First-principles data

| crystal | symmetry | method | r2SCAN band gap with spin-orbit coupling [eV] | lab value |
|---|---|---|---|---|
| KCaAsI6 | P312 | r²SCAN+SOC | 2.45 | - |
| Ba3TeO4Cl2 | Amm2 | r²SCAN+SOC | 3.88 | - |
| La3(SeO3)4F | P63mc | r²SCAN+SOC | 4.68 | - |
| francium thallium iodide (FrTlI2) | R-3m | r²SCAN+SOC | 2.96 | - |
| calcium lutetium oxide (Ca3Lu4O9) | R3 | r²SCAN+SOC | 3.95 | - |
| RaSr2MgSi2O8 | P-3m1 | r²SCAN+SOC | 5.52 | - |
| C11H12N4O3S | P-1 | r²SCAN+SOC | 2.74 | - |
| C7H7ClO4 | P-1 | r²SCAN+SOC | 2.86 | - |
| SiP2Se6 | R3 | r²SCAN+SOC | 1.29 | - |
| BaB2TeO6 | R-3 | r²SCAN+SOC | 3.01 | - |
| antiperovskite Sr3SbN | Pm-3m | r²SCAN+SOC | 0.50 | band gap 1.15 eV (powder, diffuse reflectance) |
| C6H6IKO4S | P21/c | r²SCAN+SOC | 3.84 | - |
| silver chloride (AgCl3) | R-3m | r²SCAN+SOC | 0.76 | - |